According to HSE06, ordered GaSe0.875S0.125 [Cm, #8] has a theoretical smallest valence-to-conduction band gap at the same k-point of 1.730 eV.

According to PBEsol, LiH [Fm-3m] (-2% biaxial strain in the (001) plane) has a theoretical smallest valence-to-conduction band gap at the same k-point of 2.606 eV.

Measurements on BiTlS2 (R-3m) find a band gap of 0.4 eV. At the PBE0@PBE level, BiTlS2 [R-3m, #166] shows a theoretical smallest valence-to-conduction band gap at the same k-point of 1.099 eV.

At the HSE06@PBE level, ZrPbO3 [Amm2, #38] shows a theoretical smallest valence-to-conduction band gap at the same k-point of 3.956 eV.

In experiments on BN (hexagonal (h-BN), P63/mmc), the smallest direct gap is 6.4 eV (film, 300 K, photocurrent spectroscopy). According to GFN1-xTB (tight binding), BN [P-6m2, #187] (+1% equibiaxial strain in (0001)) has a theoretical smallest valence-to-conduction band gap at the same k-point of 3.893 eV.

At the HSE06 level, Cd2Ge2N3Br3 [R3, #146] (in the unit cell of Cd2Ge2N3Cl3) shows a theoretical smallest valence-to-conduction band gap at the same k-point of 1.127 eV.

According to r2SCAN, Bi2O2Se [I4/mmm] has a theoretical smallest valence-to-conduction band gap at the same k-point of 1.882 eV.

According to HSE06@PBE, Zr3Si3N8 [R-3m, #166] has a theoretical smallest valence-to-conduction band gap at the same k-point of 2.910 eV.

In the lab, unstrained TiO2 (anatase, I41/amd) shows a smallest direct gap of 3.98 eV (experiment quoted from earlier work). At the HSE06 level, TiO2 [P3_221, #154] (-1.2% equibiaxial strain in (11-20)) shows a theoretical smallest valence-to-conduction band gap at the same k-point of 5.214 eV.

At the HSE06 level, Ge3Si [P-3m1] (+1.6% uniaxial strain along [0001]) shows a theoretical smallest valence-to-conduction band gap at the same k-point of 0.901 eV.

According to HSE06@PBE, an isolated sheet of Bi3SbS3Te3 (under an in-plane biaxial strain of -2%) has a theoretical smallest valence-to-conduction band gap at the same k-point of 1.634 eV.

According to RPBE, ordered Si0.5Ge0.5 [Pmma, #51] has a theoretical smallest valence-to-conduction band gap at the same k-point of 0.601 eV.

At the LDA level, NbLaCa2O6 [Pmm2, #25] shows a theoretical smallest valence-to-conduction band gap at the same k-point of 2.530 eV.

In experiments on NbNO (P21/c), the band gap is 2.1 eV (film). At the HSE06@PBE level, baddeleyite-type NbNO [P21/c] shows a theoretical smallest valence-to-conduction band gap at the same k-point of 3.201 eV.

According to MS2, ScMgTe2I [I-4m2, #119] has a theoretical smallest valence-to-conduction band gap at the same k-point of 1.202 eV.

At the HSE06@PBE level, HfZrSe4 [P21/m] (-3% uniaxial strain along [100]) shows a theoretical smallest valence-to-conduction band gap at the same k-point of 1.615 eV.

When unstrained Cu2O (Pn-3m) is measured, the band gap is 2.2 eV (0 K). According to PBEsol, cuprite Cu2O (+1.6% equibiaxial strain in (001)) has a theoretical smallest valence-to-conduction band gap at the same k-point of 0.449 eV.

According to PBEsol, Na3BS3 [C2/c, #15] has a theoretical smallest valence-to-conduction band gap at the same k-point of 2.609 eV.

At the vdW-DF-cx level, ordered ScIn0.5Ga0.5S3 [R3, #146] shows a theoretical smallest valence-to-conduction band gap at the same k-point of 1.672 eV.

As measured, NiF2 (P42/mnm) has a band gap of 9.0 eV and an ordered moment of 2 μB (rutile, for Ni). At the B3LYP level, rutile NiF2 shows a theoretical smallest valence-to-conduction band gap at the same k-point of 5.618 eV and a highest spin magnetic moment among all atomic sites of 1.755 μB.

At the PBE level, HfZrSi2O8 [I-4m2] (-1.6% uniaxial strain along [100]) shows a theoretical smallest valence-to-conduction band gap at the same k-point of 5.044 eV.

In experiments on NaI (Fm-3m), the band gap is 5.9 eV (rock salt, mostly low-temperature values). At the HSE06 level, B1 NaI shows a theoretical smallest valence-to-conduction band gap at the same k-point of 4.708 eV.

According to HSE03, CuSbZr2O6 [P4/mmm, #123] has a theoretical smallest valence-to-conduction band gap at the same k-point of 2.049 eV.

At the PBE0@PBE level, MgNa2Se2 [Ibam, #72] shows a theoretical smallest valence-to-conduction band gap at the same k-point of 3.721 eV.